Task: estimate the DFT (PBEsol) result for In2GaP3 (P3m1).
Answer: volume 23.6 Å³/atom

Task: estimate the GFN1-xTB (tight binding) result for InGa3P4 (Cm) (+2.4% biaxial strain in the (100) plane).
Answer: volume 23.9 Å³/atom

Q: What does DFT (PBE) give for Li3SeS2 (P4/mmm) (external pressure of 15 GPa)?
A: The volume is 12.9 Å³/atom.

Q: What does DFT (PBE) give for TiIrO4 (Cmmm)?
A: The volume is 10.9 Å³/atom.

Q: What does vdW-DF-C09 give for Ge2SbGaTe5 (P3m1)?
A: The volume is 28.4 Å³/atom.

Q: What does CHGNet 0.3.0 (machine-learned potential) give for NbAs (I4_1md) (-1.2% biaxial strain parallel to (001))?
A: The volume is 17.8 Å³/atom.
As measured, unstrained NbAs (I41md) has a volume of 17.39 Å³/atom (diffraction).

Q: What does MACE-MPA-0 (machine-learned potential) give for SrCaRu2O6 (I-42m) (-1.6% biaxial strain in the (001) plane)?
A: The volume is 12.0 Å³/atom.

Task: estimate the PET-OMAD-S (machine-learned potential) result for Pb2Cd4Se3Te3 (P3m1).
Answer: volume 34.4 Å³/atom

Q: What does DFT (PBE) give for SrCo2Ge2 (I4/mmm)?
A: The volume is 17.8 Å³/atom.

Task: estimate the r2SCAN meta-GGA result for CsAu3Se2 (P-3m1) (-1.5% biaxial strain in the (10-10) plane).
Answer: volume 31.1 Å³/atom
Experimentally, unstrained CsAu3Se2 (P-3m1) has a volume of 29.64 Å³/atom (diffraction).

Q: What does r2SCAN meta-GGA give for MgSnGe2Sb4 (Cm)?
A: The volume is 26.6 Å³/atom.

Q: What does DFT (PBEsol) give for CoNi3Al4 (Pm)?
A: The volume is 11.9 Å³/atom.

Q: What does r2SCAN meta-GGA give for Mg2TiSiO6 (R3) (-1.6% biaxial strain parallel to (10-10))?
A: The volume is 9.2 Å³/atom.

Q: What does PET-OMat-S (machine-learned potential) give for Ir4C (Pm-3m)?
A: The volume is 13.5 Å³/atom.

Q: What does DFT (PBEsol) give for ScInN2 (P-6m2)?
A: The volume is 13.9 Å³/atom.

Q: What does PBE+U give for Li4Fe3CoO8 (C2/m)?
A: The volume is 9.1 Å³/atom.

Q: What does DFT (PBE) give for K4ZnBiAs (R3m) (-1% biaxial strain parallel to (10-10))?
A: The volume is 41.2 Å³/atom.

Task: estimate the MACE-MPA-0 (machine-learned potential) result for Li2AuSb (F-43m).
Answer: volume 18.0 Å³/atom
Measurements on it find a volume of 16.71 Å³/atom (diffraction).

Q: What does DFT-LDA give for cubic CsO4Cl (F-43m)?
A: The volume is 18.5 Å³/atom.
Experiment gives CsO4Cl (F-43m) a volume of 21.01 Å³/atom (diffraction).

Q: What does DFT-LDA give for In5NAs4 (R3m)?
A: The volume is 25.0 Å³/atom.

Q: What does PBE+D3(BJ) give for Sb2Se2Te (R3m) (-1% biaxial strain in the (0001) plane)?
A: The volume is 27.6 Å³/atom.
Measurements on unstrained Sb2Se2Te (R3m) find a volume of 28.79 Å³/atom (diffraction).

Task: estimate the DFT (PBE) result for CoCdO3 (C2/c).
Answer: volume 11.5 Å³/atom

Q: What does PW91 give for K2NiO2 (I4/mmm)?
A: The volume is 20.2 Å³/atom.
In the lab, it shows a volume of 20.06 Å³/atom (diffraction).

Q: What does DFT (PBEsol) give for MoWO6 (P4/mmm)?
A: The volume is 13.7 Å³/atom.

Q: What does SCAN give for Ge5C3 (P-43m)?
A: The volume is 14.5 Å³/atom.

Task: estimate the PET-MAD-S 1.6 (machine-learned potential) result for Ba3Ti2O7 (Fmm2) (+1% biaxial strain parallel to (001)).
Answer: volume 14.6 Å³/atom

Task: estimate the SevenNet-0 (machine-learned potential) result for Pb2ZrSnO6 (I4mm).
Answer: volume 14.6 Å³/atom

Q: What does GFN1-xTB (tight binding) give for body-centered cubic W?
A: The volume is 17.1 Å³/atom.
As measured, it has a volume of 15.85 Å³/atom (298 K, diffraction).

Task: estimate the DFT (PBEsol) result for TaNbN2 (P-6) (-3% biaxial strain parallel to (0001)).
Answer: volume 10.7 Å³/atom

Q: What does DFT (PBEsol) give for Li4SiO4 (Cmcm)?
A: The volume is 9.0 Å³/atom.

Task: estimate the rVV10 result for SnCdTiTe4 (R3m).
Answer: volume 31.0 Å³/atom

Q: What does DFT (PBE) give for NaFeNb2O6 (P4/mmm)?
A: The volume is 12.5 Å³/atom.